| Formula | Space group | Case | experimental value | Method | Remark | Volume per atom [Å3/atom] |
|---|---|---|---|---|---|---|
| Cr4MoGe3 | I4/mcm | - | - | DFT (PBE) | - | 13.9 |
| diamond (C) | - | - | volume = 5.67 Å³/atom (323 K, diffraction) | DFT (PBE) | - | 5.7 |
| GaAlO3 | R3 | - | - | MACE-MPA-0 (machine-learned potential) | - | 9.3 |
| HfTe2 | P-3m1 | - | - | r2SCAN+rVV10 | - | 30.9 |
| hcp Co | - | - | volume = 11.08 Å³/atom (diffraction) | DFT (LDA) | - | 10.1 |
| Ge2SnTiO6 | P4/mmm | - | - | DFT (PBEsol) | - | 12.1 |
| SnSi2Ge3 | Imm2 | +1.2% biaxial strain in the (001) plane | - | DFT (PBEsol) | - | 23.7 |
| W2Mo | Fmmm | - | - | DFT (r2SCAN) | - | 15.9 |
| NiCu2AuSn2 | I4mm | - | - | PET-OMat-S (machine-learned potential) | - | 16.9 |
| Ba2N | R-3m | - | volume = 35.03 Å³/atom (293 K, diffraction) | r2SCAN+D3(BJ) | - | 34.6 |
| PbCdSeTe | R3m | uniaxially strained by -0.8% along [0001] | - | PET-OMat-S (machine-learned potential) | - | 29.2 |
| wurtzite MgO | P63mc | - | MgO (Fm-3m): volume = 9.34 Å³/atom (diffraction) | PW91 | - | 12.3 |
| AlInGa2Sb4 | Pm | -1.6% biaxial strain in the (001) plane | - | DFT (PBE) | doubtful: the k-mesh, or the interpolation on it, may be too coarse | 30.9 |
| SnC | P63mc | -1.5% uniaxial strain along [1-100] | - | DFT (PBEsol) | - | 15.7 |
| ordered AlP0.2As0.8 | R3m | -0.5% biaxial strain parallel to (0001) | - | GFN1-xTB (tight binding) | - | 21.4 |
| Ruddlesden-Popper Ba2PbO4 | I4/mmm | - | volume = 17.44 Å³/atom (diffraction) | DFT (PBE) | - | 18.3 |
| lonsdaleite Ge | - | - | Ge (Fd-3m): volume = 22.63 Å³/atom (298 K, diffraction) | GFN1-xTB (tight binding) | - | 24.3 |
| W3MoGeSi7 | Amm2 | - | - | DFT (r2SCAN) | - | 13.6 |
| NbWCr2N2 | P4/nmm | P4/nmm-ordered, unlike-pair fraction 50% | - | DFT (PBE) | - | 11.0 |
| Sn2GeSi | P3m1 | -0.75% biaxial strain in the (0001) plane | - | GFN1-xTB (tight binding) | - | 27.7 |
| ordered Ga0.5Al0.5Bi | P-4m2 | - | - | DFT (PBEsol) | - | 31.9 |
| ordered Mg0.25Cd0.5Zn0.25S | P3m1 | uniaxially strained by -1% along [1-100] | - | DFT (r2SCAN) | - | 23.1 |
| Mg4S2SeTe | P3m1 | - | - | DFT (PBE) | - | 26.6 |
| B2 CoGa | Pm-3m | uniaxially strained by -1.2% along [110] | unstrained CoGa (Pm-3m): volume = 11.92 Å³/atom (diffraction) | DFT (PBE) | - | 11.9 |
| SnCSi6 | P-42m | - | - | RPBE | - | 19.3 |
| antifluorite Mg2Pb | - | - | volume = 26.38 Å³/atom (293 K, diffraction) | SevenNet-0 (machine-learned potential) | - | 27.7 |
| GaAlN2 | P3m1 | P3m1 order with 12% unlike pairs | - | DFT (PBEsol) | - | 10.9 |
| IrCo | R-3m | - | - | DFT (PBEsol) | not the ground state | 12.5 |
| 2H-Ag | - | uniaxially strained by -1% along [0001] | unstrained Ag (P63/mmc): volume = 17.81 Å³/atom (diffraction) | EAM (force field) | - | 17.1 |
| ordered Ga0.5Al0.5P | P-4m2 | - | - | PET-OMAD-S+D3(BJ) (machine-learned potential) | - | 19.8 |
| SnSO4 | Pnma | - | volume = 13.87 Å³/atom (diffraction) | DFT (LDA) | - | 13.1 |
| ordered Ta0.5Nb0.5MoS4 | Pm | uniaxially strained by -3.6% along [010] | - | rVV10 | - | 18.7 |